DFT results

Compound	Space group	System	experiment	Method	Remark	Formation energy [eV/atom]
cesium triiodide	Pnma	-	formation enthalpy = -361 kJ/mol (orthorhombic)	optB88-vdW	-	-1.29
ordered InSe0.75S0.25	Cm	freestanding sheet, 1 layer	-	r2SCAN+D4	doubtful: it includes the strain energy of another functional's geometry	-0.64
CdAgAsO4	Cmcm	-	-	PBEsol	-	-1.03
InAlO3	C2/m	-	-	PBEsol	-	-2.36
PbSi5	C2/m	-	-	PBE	doubtful: it includes the strain energy of another functional's geometry	0.22
GaScIn2N4	P1	-	-	PET-MAD-S 1.6+D3(BJ) (machine-learned potential)	-	-0.70
NiPtGeSi	Pm	-	-	PET-OMat-S (machine-learned potential)	-	-0.46
marcasite-type ruthenium diantimonide	Pnnm	-	formation enthalpy = -50.4 kJ/mol, or -0.174 eV per atom (give or take 0.016, by direct synthesis calorimetry)	r2SCAN	doubtful: it includes the strain energy of another functional's geometry	-0.29
Al4BSb2As3	Imm2	-	-	LDA	doubtful: it includes the strain energy of another functional's geometry	-0.12
ordered GeTe0.625Se0.375	-	freestanding sheet	-	revPBE	doubtful: it includes the strain energy of another functional's geometry	-0.11
HfZrSi2O8	I-4	-	-	LDA	doubtful: it includes the strain energy of another functional's geometry	-3.57
TiAl3-type TaGa3	-	-	-	PBE	-	-0.17
ScMgAlO4	Imma	-	-	PBEsol	doubtful: it includes the strain energy of another functional's geometry	-3.14
Ni3Au2Ag3Sn4	P2/m	-	-	r2SCAN	doubtful: it includes the strain energy of another functional's geometry	0.02
ZnPbNP	P3m1	-	-	PBEsol	-	0.32
ordered Hf0.5Ti0.5Si2	C2/m	-	-	PET-MAD-S 1.6 (machine-learned potential)	-	-0.54
CrVO4-type indium phosphate	-	-	-	MS2	doubtful: it includes the strain energy of another functional's geometry	-2.02
VW2Si3Ge3	Cm	-	-	r2SCAN	-	-0.12
zinc antimonite	P42/mbc	-	-	revPBE+D3(BJ)	-	-1.18
SiGe3	Cmcm	-	-	PBEsol	-	0.01
Zn4SnSiO8	F-43m	-	-	MACE-MPA-0+D3(BJ) (machine-learned potential)	-	-1.85
BaSrZrTiO6	Pmmm	-	-	MACE-MPA-0+D3(BJ) (machine-learned potential)	-	-3.38
Mo4GaSe8	F-43m	-	-	LDA	doubtful: it includes the strain energy of another functional's geometry	-0.60
In6Te3SeS2	-	sheet	-	r2SCAN	-	-0.56